{"formula": "SrIn2I4", "sg": "C2/m", "xc": "r2SCAN+rVV10", "theoretical minimum direct band gap [eV]": 2.672}
{"formula": "bismuth gallium oxide (BiGaO3)", "sg": "R3c", "xc": "DD-RSH-CAM", "theoretical minimum direct band gap [eV]": 5.317}
{"formula": "high-pressure orthorhombic FeP4", "xc": "DFT-HSE06", "theoretical minimum direct band gap [eV]": 2.155, "measured": "FeP4 (monoclinic, P21/c): band gap 0.32 eV (300 K, thermal gap, twice the resistivity activation energy, resistivity vs temperature)"}
{"formula": "radium strontium oxide (Ra4SrO5)", "sg": "I4/m", "xc": "DFT-r2SCAN", "theoretical minimum direct band gap [eV]": 2.419}
{"formula": "ordered Rb1.5K0.5Se", "sg": "P-4m2", "xc": "DFT-r2SCAN", "theoretical minimum direct band gap [eV]": 2.265}
{"formula": "BFSe", "sg": "Amm2", "xc": "DD-r2SCANH", "theoretical minimum direct band gap [eV]": 4.923}
{"formula": "magnesium hafnium oxide (MgHfO3)", "sg": "R-3", "case": "keeping the CdHfO3 lattice", "xc": "N12-SX", "theoretical minimum direct band gap [eV]": 6.493}
{"formula": "LaMgNO", "sg": "Pmc21", "xc": "DD-RSH-CAM", "theoretical minimum direct band gap [eV]": 2.602}
{"formula": "Bi3Br2ISr6", "sg": "C2/m", "xc": "ωB97X", "theoretical minimum direct band gap [eV]": 4.782}
{"formula": "magnesium cadmium sulfide (MgCd5S6)", "sg": "R3", "case": "keeping the MgCd5Se6 lattice", "xc": "OFR2", "theoretical minimum direct band gap [eV]": 1.257}
{"formula": "2-MnP4", "sg": "P-1", "case": "+2% biaxial strain in the (010) plane", "xc": "DFT (LDA)", "theoretical minimum direct band gap [eV]": 0.652, "measured": "unstrained MnP4 (monoclinic 8-layer (8L), C2/c): band gap 0.28 eV (single crystal, thermal gap, twice the resistivity activation energy, resistivity vs temperature)"}
{"formula": "chalcopyrite CuGaTe2", "case": "-0.75% [001] uniaxial strain", "xc": "GLLB-SC", "theoretical minimum direct band gap [eV]": 0.944, "measured": "unstrained CuGaTe2 (I-42d): band gap 1.2 eV"}
{"formula": "magnesium cadmium zinc oxide (Mg2CdZnO4)", "sg": "P4mm", "case": "-4.5% (001) biaxial strain, out-of-plane dimension fixed", "xc": "DFT-HSE06", "theoretical minimum direct band gap [eV]": 3.880}
{"formula": "lithium mercury bromide (Li2HgBr4)", "sg": "I-42m", "case": "at 1 gigapascals", "xc": "M06", "theoretical minimum direct band gap [eV]": 4.217}
{"formula": "sodium oxide (NaO)", "sg": "Immm", "xc": "DFT (LDA)", "theoretical minimum direct band gap [eV]": 2.253}
{"formula": "indium gallium aluminum nitride (In2Ga2AlN5)", "sg": "R3m", "xc": "HLE16", "theoretical minimum direct band gap [eV]": 1.271}
{"formula": "Ag2Al2S2SeTe", "sg": "P1", "xc": "B3PW91", "theoretical minimum direct band gap [eV]": 2.786}
{"formula": "Al4AsNP2", "sg": "Cm", "xc": "GW (G0W0 from r2SCAN)", "theoretical minimum direct band gap [eV]": 1.450}
{"formula": "2H-CuO2Sc", "sg": "P63/mmc", "xc": "TASK", "theoretical minimum direct band gap [eV]": 3.008, "measured": "CuO2Sc (3-layer polytype, R-3m): optical gap 3.88 eV (powder, UV-vis absorption spectra)"}
{"formula": "Cl3Cs2FH2", "sg": "Fmm2", "case": "+1.2% [100] uniaxial strain", "xc": "AM05", "theoretical minimum direct band gap [eV]": 4.999}
{"formula": "MgCdSTe", "sg": "P3m1", "case": "+0.5% uniaxial strain along [0001]", "xc": "DFT-HSE06", "theoretical minimum direct band gap [eV]": 1.533, "strain energy [meV per atom]": 0.135, "σ_uniaxial (tensile > 0) [GPa]": 0.298}
{"formula": "actinium gallium fluoride (AcGaF6)", "sg": "R-3m", "case": "at 16 gigapascals", "xc": "DFT-HSE06", "theoretical minimum direct band gap [eV]": 9.383}
{"formula": "B3 MgSe", "case": "ε_biax = -1.2% in the (111) plane", "xc": "DFT-HSE06", "theoretical minimum direct band gap [eV]": 3.663, "measured": "unstrained MgSe (zinc blende, F-43m): band gap 4.05 eV (300 K)"}
{"formula": "SrB2C2", "sg": "I4/mcm", "xc": "WC", "theoretical minimum direct band gap [eV]": 0.471}